Computed values

We ran r2SCAN+rVV10 on tetragonal PdInSb₄ [P4/mmm, No. 123] and found that its calculated E_gap is 0.00 eV.

When wolframite-type NiMoO₄ [P2/c, No. 13] (+1.6% strain along the [010] axis, no transverse cell relaxation) is calculated with PBEsol+U, the calculated E_gap is 1.87 eV. Experiment gives unstrained NiMoO4 (P2/c) a band gap of 1.7 eV (polycrystal, 295 K, optical reflectance edge).

We ran GLLB-SC on Mg2ZnBN3 [P63/mmc] (-1.5% biaxial strain in the (0001) plane) and found that its calculated E_gap is 2.22 eV.

We ran HSEsol on trigonal V₂MoS₂Se₄ [P3m1, No. 156] and found that its calculated E_gap is 0.81 eV.

When hexagonal TiV₂AlC₂ [P6₃/mmc, No. 194] is calculated with DFT (LDA), the calculated E_gap is 0.00 eV.

We ran vdW-DF-cx on tetragonal NbAu₂Co [P4/mmm, No. 123] (constrained to the NbIr₂Co lattice) and found that its calculated E_gap is 0.00 eV.

When tetragonal ordered MgIn₀.₇₅Ga₀.₂₅ [P4/mmm, No. 123] is calculated with HSE12s, the calculated E_gap is 0.00 eV.

We ran hybrid DFT (HSE06) on rhombohedral La₂CdPtO₆ [R3̄, No. 148] (uniaxial strain ε = +2.4% along [11̄00]) and found that its calculated E_gap is 3.39 eV.